MgV2O6 [P-1] | r2SCAN+U | heat of formation -2.48 eV/atom; vs experiment: MgV2O6 (C2/m): formation enthalpy = -2200 kJ/mol, or -2.534 eV/atom (298 K, Kubaschewski's thermochemical tables)
LiLu2BiO6 [P21/c] | r2SCAN | bulk modulus K 84 GPa
F6 In1 Na1 Rb2 [Fm-3m] | r2SCAN | high-frequency dielectric constant ε_∞ (r2SCAN) 2.09
Be7 Cu1 Zn4 [P-3m1] | r2SCAN | theoretical E_g 0.00 eV
Ba2 Cu1 La2 N2 O3 [Immm] | r2SCAN | net magnetic moment μ 0.00 Bohr magnetons per atom
Pd1 Pt1 Si2 [Pmc21] | r2SCAN | net magnetic moment μ 0.00 Bohr magnetons per atom
K1 Li3 O10 Si4 [C2/m] | r2SCAN+rVV10 | atomic volume 12.7 Å³ per atom
HoScRe3Os [P63mc], (10-10) surface | r2SCAN | electron work function 3.33 eV
BaRh2Sb2 [I4/mmm] | r2SCAN+rVV10 | crystal density 7.95 g/cc | decomposition energy ΔE_d (compound minus competing phases) 45 meV per atom | cohesive energy E_c 4.66 eV/atom | DOS(E_F) 0.68 per eV per atom
Al2 Ge1 Mg1 N4 [Cmmm] | HSEsol | net magnetic moment μ 0.00 Bohr magnetons per atom
Cr4 Ni3 O9 [C2/c] | r2SCAN | crystal density 5.70 g/cc | decomposition energy ΔE_d (compound minus competing phases) 71 meV per atom | cohesive energy E_c 5.23 eV/atom
Mo2 O15 W3 [Pnma] | r2SCAN+U+rVV10 | atomic volume 13.0 Å³ per atom
Be5 Ca1 N4 [I-4] | r2SCAN | shear elastic modulus 134 GPa | Young's modulus 327 GPa
Li2MgSnSe4 [I-42m] | HSE06 | theoretical min. direct gap 2.52 eV | theoretical E_gap with SO coupling 2.39 eV; vs experiment: Li2MgSnSe4 (orthorhombic diamond-like, Pmn21): band gap = 2.62 eV (powder, 300 K, UV-vis-NIR diffuse reflectance); Li2MgSnSe4 (orthorhombic): band gap = 2.62 eV
La2 Mg1 O4 [Pbam] | HSE06 | atomic volume 14.5 Å³ per atom
Ru6 Ta1 V3 [P21/m] | r2SCAN | crystal density 11.21 g/cc | decomposition energy ΔE_d (compound minus competing phases) 43 meV per atom | cohesive energy E_c 6.27 eV/atom | DOS(E_F) 0.54 per eV per atom
Hf2 Li1 N3 [C2/m] | r2SCAN | crystal density 9.91 g/cc | decomposition energy ΔE_d (compound minus competing phases) 43 meV per atom | cohesive energy E_c 6.55 eV/atom
orthorhombic SrZrO3 [Pnma], (001) surface plane | r2SCAN | surface energy per unit area 1.25 J m-2
Ga10 Mg3 P16 Sn3 [P-43n] | HSE06 | theoretical min. direct gap 2.17 eV | theoretical E_gap with SO coupling 2.14 eV
Sb8Te3 [R-3m] | r2SCAN+D4 | shear elastic modulus 22 GPa | Young's modulus 55 GPa
Cu1 N1 S1 Th1 [R-3m], element: Cu, temperature: 600, vacancies: 0 | PET-MAD corrected by r2SCAN, by classical dynamics | log₁₀ of the 600 K Cu self-diffusivity D* (defect-free lattice, may be an upper limit) -7.72 log₁₀ of cm²/s | log₁₀ σ_Cu (ionic, 600 K, perfect crystal, MD with DFT-corrected potential, value or upper limit) -2.89 S/cm | Arrhenius barrier E_act for Cu diffusion in the ideal crystal, by MD with a DFT-corrected force field 0.64 eV
Hf6 N6 Sc1 Sn2 [R-3m], (0001) surface plane | r2SCAN | electron work function 4.96 eV
B1 Be1 S7 Y3 [P63] | r2SCAN | net magnetic moment μ 0.00 Bohr magnetons per atom
Ba2 Ni1 O6 Pt1 [P31m] | r2SCAN+U | net magnetic moment μ 0.00 Bohr magnetons per atom